## Ti4VN5 (R-3m), biaxially strained by +2.25% in the (11-20) plane
DFT (r2SCAN) results
V/N: 9.6 Å³ per atom

## spiroffite-type Co2Te3O8
DFT (PBEsol) results
V/N: 13.9 Å³ per atom

## GeSi5C6 (P3m1)
DFT (PBEsol) results
V/N: 10.6 Å³ per atom

## Ru2Co2NiSi10 (R3m), +2% biaxial strain in the (0001) plane
DFT (r2SCAN) results
V/N: 13.8 Å³ per atom

## CHfSiO6 (P1)
PET-OMat-S+D3(BJ) (machine-learned potential) results
V/N: 12.0 Å³ per atom

## CdHgZnSe3 (Imm2)
DFT (PBE) results
V/N: 28.1 Å³ per atom

## Hf3TiC4 (Pm-3m)
DFT (PBEsol) results
V/N: 11.7 Å³ per atom

## Cd3MnO4 (Pm-3m)
PET-OMat-S (machine-learned potential) results
V/N: 13.2 Å³ per atom

## Mg2Pb3S4Se (Imm2)
PET-OMat-S (machine-learned potential) results
V/N: 24.2 Å³ per atom

## In3GaSbAs3 (Pmm2), biaxially strained by -1% in the (001) plane
DFT (r2SCAN) results
V/N: 28.3 Å³ per atom

## NiPdGe (P-62m)
SevenNet-l3i5 (machine-learned potential) results
V/N: 13.9 Å³ per atom

## CsCl-type CsI (Pm-3m)
DFT (PBEsol) results
V/N: 45.7 Å³ per atom
experimental value: volume 47.62 Å³/atom (diffraction)

## In3GaTe2Se2 (F222), biaxially strained by -0.75% in the (010) plane
MACE-MPA-0 (machine-learned potential) results
V/N: 30.2 Å³ per atom

## Ta2HfC3 (I4/mmm)
PET-OMat-S (machine-learned potential) results
V/N: 11.6 Å³ per atom

## In2NSb (Cm), -1.2% uniaxial strain along [100]
DFT (PBE) results
V/N: 24.8 Å³ per atom

## Si3GePd2 (F222)
DFT (PBE) results
V/N: 15.7 Å³ per atom

## polar orthorhombic ZrO2, biaxially strained by -1% in the (001) plane
DFT (PBEsol) results
V/N: 11.1 Å³ per atom
experimental value: unstrained ZrO2 (Pca21): volume 11.28 Å³/atom (diffraction)

## NbSbBr (P3m1), biaxially strained by -0.5% in the (0001) plane
PBE+D3(BJ) results
V/N: 22.9 Å³ per atom

## Al6P5N (P31m), biaxially strained by -1.2% in the (0001) plane
PET-OMAD-S (machine-learned potential) results
V/N: 18.0 Å³ per atom

## Y2NP (R-3m), -0.8% uniaxial strain along [1-100]
DFT (PBEsol) results
V/N: 17.8 Å³ per atom

## Zn4SSe2Te (P3m1), +0.8% biaxial strain in the (0001) plane
PET-OMat-S (machine-learned potential) results
V/N: 24.5 Å³ per atom

## Ba2MnCrO6 (P4/mmm)
MACE-MPA-0 (machine-learned potential) results
remark: not the ground state
V/N: 13.1 Å³ per atom

## Ge13Si (R3m), biaxially strained by -3% in the (10-10) plane
DFT (PBEsol) results
V/N: 21.6 Å³ per atom

## BiYO2Te (I4mm)
DFT (PBE) results
V/N: 20.3 Å³ per atom

## tetragonal InTe (I4/mcm), -2.25% uniaxial strain along [110]
DFT (PBE) results
V/N: 32.8 Å³ per atom
experimental value: unstrained InTe (Fm-3m): volume 29.22 Å³/atom (diffraction)

## InTaCl8 (P2)
PET-OMat-S+D3(BJ) (machine-learned potential) results
V/N: 27.8 Å³ per atom

## YCo5 (P6/mmm), -1.5% biaxial strain in the (10-10) plane
MACE-MPA-0 (machine-learned potential) results
V/N: 13.7 Å³ per atom
experimental value: unstrained YCo5 (P6/mmm): volume 14.02 Å³/atom (diffraction)

## γ-Nb4N3 (I4/mmm)
DFT (PBEsol) results
V/N: 11.6 Å³ per atom

## HfSnO4 (P-4m2), under 3 GPa
DFT (PBE) results
V/N: 11.4 Å³ per atom

## Zn3P2O8 (C2/c)
DFT (PBE) results
V/N: 13.8 Å³ per atom
experimental value: volume 12.80 Å³/atom (diffraction)

## FeCrB7C (Pm)
DFT (PBEsol) results
V/N: 7.0 Å³ per atom

## Ge5Se4Te (C2/m), under 2 GPa
PET-OMat-S (machine-learned potential) results
V/N: 22.8 Å³ per atom